When the V-Ru-Fe-In compound VRuFeIn in F-43m (in the TaRuFeIn lattice) is calculated with r2SCAN meta-GGA (remark: doubtful), the net spin moment is 0.40 μB per atom.
We ran DFT (PBEsol) on the Y-Ti-Au compound Y2TiAu6 in P6/mmm and found that its net spin moment is 0.06 μB per atom.
We ran r2SCAN meta-GGA on the Ni-Cu compound Ni7Cu2 in P-31m (at a pressure of 12 GPa) and found that its net spin moment is 0.47 μB per atom.
We ran r2SCAN meta-GGA on C20H16Br4FeS8Se8 in P-1 and found that its net spin moment is 0.08 μB per atom.
We ran HSE06 hybrid DFT on the molybdenum chromium nitride Mo2CrN in P63/mmc and found that its net spin moment is 0.71 μB per atom.
We ran r2SCAN meta-GGA on Mg4 Mn3 S6 Se1 in R3m (in the Mg4Hg3S6Se lattice) and found that its net spin moment is 1.07 μB per atom.
When the yttrium manganese nickel germanide YMnNiGe2 in I-4m2 is calculated with PBEsol+SOC, the net spin moment is 0.61 μB per atom.
When Mn3Ni2 in P4/mmm is calculated with DFT (PBEsol) (remark: doubtful), the net spin moment is 1.84 μB per atom.
When the Hf-Fe compound Hf2Fe7 in C2/m (applied [100]–[010] shear of +2.25%) is calculated with DFT (PBEsol), the net spin moment is 1.44 μB per atom.
We ran r2SCAN meta-GGA on the chromium titanium selenide Cr4TiSe8 in P-3m1 and found that its net spin moment is 0.88 μB per atom.
Measurements on CrPt3 (Pm-3m) find a net moment of 0.63 μB/atom (from the magnetisation, on an annealed alloy). When the Cr-Pt compound CrPt3 in I4/mmm (ferromagnetic order) is calculated with r2SCAN meta-GGA, the net spin moment is 0.69 μB per atom.
When Al5 Co2 Ir1 Ni1 Ru1 in Amm2 is calculated with SOGGA, the net spin moment is 0.00 μB per atom.
We ran DFT (PBEsol) on the iron sulfide FeS in P-6m2 (remark: not the ground state) and found that its net spin moment is 1.13 μB per atom.
We ran MVS on C12H12Br2Cl2CuN2 in P-1 and found that its net spin moment is 0.03 μB per atom.
We ran optB88-vdW+U on Br6 Ge1 Mn2 in C2/m and found that its net spin moment is 1.11 μB per atom.
When Ba2Co3P3 in Immm (on the lattice of Ba2Pd3P3) is calculated with DFT (PBEsol), the net spin moment is 0.13 μB per atom.
We ran DFT (PBEsol) on the Mn-Ni-Bi compound Mn6NiBi2 in P-62m ((10-10) plane strained biaxially by -1%) (remark: doubtful) and found that its net spin moment is 0.03 μB per atom.
We ran GAM on Cr1 P2 Se6 in R3 and found that its net spin moment is 0.22 μB per atom.
We ran v2-sregTM on the barium palladium nickel antimonide Ba2PdNiSb2 in P-6m2 and found that its net spin moment is 0.06 μB per atom.
We ran WC on the Fe-Pd-Ni compound Fe3Pd3Ni2 in Pmmm and found that its net spin moment is 1.40 μB per atom.
When the iron boride Fe3B in I-42m is calculated with OFR2, the net spin moment is 1.43 μB per atom.
We ran DFT-LDA on the Co-Fe-Ni compound Co2FeNi3 in P4/mmm and found that its net spin moment is 1.25 μB per atom.
When the magnesium vanadium oxide MgVO3 in Cmcm ((100) plane strained biaxially by +2.4%) is calculated with r2SCAN meta-GGA, the net spin moment is 0.20 μB per atom.
When the Mn-Fe-In compound MnFe2In3 in P4/mmm is calculated with r2SCAN meta-GGA (remark: not the ground state; doubtful: it relaxed to a cell whose proportions differ from the given one's by over 8%), the net spin moment is 1.50 μB per atom.
We ran r2SCAN meta-GGA on the lithium hafnium cobalt germanide LiHfCoGe in F-43m (in the LiHfIrGe lattice) and found that its net spin moment is 0.00 μB per atom.
When the Fe-Pd-Pt-Ni compound FePd2PtNi4 in Pmmm is calculated with BEEF-vdW, the net spin moment is 0.80 μB per atom.
When the Cr-Fe-Ir compound CrFeIr2 in Pmmm ((001) plane strained biaxially by +2%) is calculated with HSE06 hybrid DFT (remark: doubtful: the run may have ended in a false, metastable or unconverged electronic or spin state), the net spin moment is 0.97 μB per atom.
When Cl2 F6 Fe1 in R-3 is calculated with LDA+U, the net spin moment is 0.22 μB per atom.
We ran PBEsol+SOC on the iron antimonide Fe2Sb3 in R-3c ((0001) plane strained biaxially by -1.5%) and found that its net spin moment is 0.18 μB per atom.
We ran TM on the Co-Pd-Cu compound Co4PdCu in P-6 and found that its net spin moment is 1.23 μB per atom.
We ran DFT (PBEsol) on ErIrSi3 in I4mm (+1.6% uniaxial strain along [001], other dimensions held) and found that its net spin moment is 0.50 μB per atom.
When ZrFeH in Pmma is calculated with r2SCAN meta-GGA, the net spin moment is 0.35 μB per atom.